Computed values

| compound | symmetry | theory | remark | formation energy [eV per atom] | lab value |
|---|---|---|---|---|---|
| TiW₂C₂ | Immm | DFT-HSE06 | - | -0.36 | - |
| Ba₂CaH₆ | Fm-3m | PET-OMAD-S+D3(BJ) (machine-learned potential) | - | -0.43 | - |
| HfPtSi | Pnma | DFT (LDA) | - | -1.16 | - |
| AcRhH₆ | R-3m | DFT-PBEsol | - | -0.54 | - |
| Zr₂MgAl | Cmmm | DFT-HSE06 | doubtful: it includes the strain energy of another functional's geometry | -0.19 | - |
| Zn3Ga2 | P-3m1 | DFT-HSE06 | - | 0.14 | - |
| Be₂CdSSe₂ | Cmc2₁ | DFT-r2SCAN | - | -0.92 | - |
| Zr₃Co₆Al₂In | Immm | DFT-HSE06 | doubtful | -0.54 | - |
| Hf2ZrNbN4 | P-6m2 | r2SCAN+D3(BJ)-ATM+SOC | - | -1.75 | - |
| VIrCo | P63/mmc | MS2 | doubtful: it includes the strain energy of another functional's geometry | -0.38 | - |
| Li₂BaCaSb₂ | P-3m1 | DFT-r2SCAN | doubtful: it includes the strain energy of another functional's geometry | -1.12 | - |
| TaS | P-6m2 | rSCAN | doubtful: it includes the strain energy of another functional's geometry | -0.85 | - |
| CsCuClBr | Cmcm | BEEF-vdW | - | -1.29 | - |
| ZrGeS3Se | Cmc21 | HSE06+D3(BJ) | - | -1.08 | - |
| Pb₃Ge₂Si | P3m1 | DFT-HSE06 | doubtful: it includes the strain energy of another functional's geometry | 0.33 | - |
| TiNiCuAl | P-6m2 | optB88-vdW | - | -0.42 | - |
| SrZn₂F₆ | P-31m | PET-MAD-S 1.6 (machine-learned potential) | - | -3.16 | - |
| Al2TeS4 | C2/m | rev-vdW-DF2 | - | -0.86 | - |
| alpha-KHF₂ | I4/mcm | r2SCAN+D3(BJ) | - | -2.46 | formation enthalpy -928.4 kJ/mol (298 K) |
| InGaAl₂Sb₄ | I-4 | DFT-r2SCAN | - | -0.25 | - |
| Ni₆BSi₂ | P-62m | DFT-PBEsol | - | -0.55 | - |
| MgLa₂SiO₆ | I4/m | DFT-HSE06 | doubtful: it includes the strain energy of another functional's geometry | -3.33 | - |
| Sn₄RuP₄ | P1 | DFT (LDA) | doubtful: it includes the strain energy of another functional's geometry | -0.18 | - |
| KTaN₂ | I-42d | LAK | - | -1.21 | - |
| MgZrCuZn | F-43m | SCAN | doubtful: it includes the strain energy of another functional's geometry | -0.30 | - |
| CsCdCl₃ | P6₃/mmc | PET-MAD-S 1.6 (machine-learned potential) | - | -1.81 | CsCdCl3 (6-layer polytype, P63/mmc): formation enthalpy -873 kJ/mol, or -1.81 eV/atom (powder, 298.1 K, solution calorimetry) |
| BaGa4Ge3 | P4/mmm | AM05 | - | -0.21 | - |
| LiGaSe₂ | I-42d | SevenNet-l3i5+D3(BJ) (machine-learned potential) | - | -0.91 | - |
| KGaGeSe4 | I-4 | PET-OMAD-S+D3(BJ) (machine-learned potential) | - | -0.58 | - |
| NaZnP | P-6m2 | DFT-PBEsol | - | -0.38 | - |
| N₄S₅ | P2₁ | vdW-DF-C09 | doubtful: it includes the strain energy of another functional's geometry | 0.26 | - |
| ScYN2 | Pmmn | WC | doubtful: it includes the strain energy of another functional's geometry | -1.93 | - |